Computed values

At the mBEEF level, MoGdN3 (space group #63) shows a largest spin moment on one atom of 6.820 μB.
In the lab, Sr2MnWO6 (P21/c) shows an ordered moment of 4.54 μB (for Mn, 2.4 K, neutron powder diffraction). At the PBEsol+U+SOC level, cubic double perovskite Sr2MnWO6 (space group Fm-3m) shows a largest spin moment on one atom of 4.555 μB and a largest orbital moment on one atom, in size of 0.010 μB.
According to LDA, Li3CeBi2 (space group P-3m1) (-0.75% biaxial strain in the (10-10) plane) has a largest spin moment on one atom of 0.902 μB.
When unstrained MnO (Fm-3m) is measured, the ordered moment is 5 μB (for Mn, neutron diffraction). At the TASK level, MnO (space group #186) (keeping the CdO lattice) shows a largest spin moment on one atom of 4.639 μB.
According to r²SCAN+SOC, Ti2Cu3Ga (space group P4/mmm) has a largest spin moment on one atom of 0.585 μB and a largest orbital moment on one atom, in size of 0.004 μB.
At the PBEsol level, Mn3BeTe4 (space group #156) (keeping the BeCd3Te4 lattice) shows a largest spin moment on one atom of 4.506 μB.
According to HISS, WVO5 (space group #38) has a largest spin moment on one atom of 0.879 μB.
At the AM05 level, LiYNiSi (space group F-43m) (on the lattice of LiYPdSi) shows a largest spin moment on one atom of 0.000 μB.
As measured, CoAs2O6 (P-31m) has an ordered moment of 2.66 μB (for Co, low-temperature neutron powder diffraction). At the LDA level, CoAs2O6 (space group #162) (remark: not the ground state) shows a largest spin moment on one atom of 2.547 μB.
According to HSE06, MoCdF6 (space group #148) (keeping the ZnMoF6 lattice) has a largest spin moment on one atom of 1.278 μB.
According to r²SCAN+rVV10, InMnGaF6 (space group P312) (+1.5% biaxial strain in the (0001) plane) has a largest spin moment on one atom of 4.442 μB, an energy relative to the unstrained cell of 1.929 meV/atom and a mean in-plane stress, positive in tension of 1.290 GPa.
According to LAK, PdIrBaO6 (space group #149) ((0001)-plane biaxial strain: -2.4%) has a largest spin moment on one atom of 1.599 μB.
According to PBEsol+SOC, Gd3RbNa2S6 (space group C2/m) has a largest spin moment on one atom of 6.734 μB and a largest orbital moment on one atom, in size of 0.029 μB.
At the LDA+U level, SnMnSr2O6 (space group #87) ((001)-plane biaxial strain: -1.2%) shows a largest spin moment on one atom of 2.821 μB.
According to r²SCAN+rVV10, TaV2MoO6 (space group R3) (at 2.5 GPa) (remark: doubtful) has a largest spin moment on one atom of 2.053 μB.
Measurements on Fe3O4 (Fd-3m) at ambient pressure find an ordered moment of 3.82 μB (for Fe, A site, polarized neutron diffraction). At the r2SCAN level, cubic Fe3O4 (at a pressure of 5 GPa) (remark: doubtful: the run may have ended in a false, metastable or unconverged electronic or spin state) shows a largest spin moment on one atom of 3.953 μB.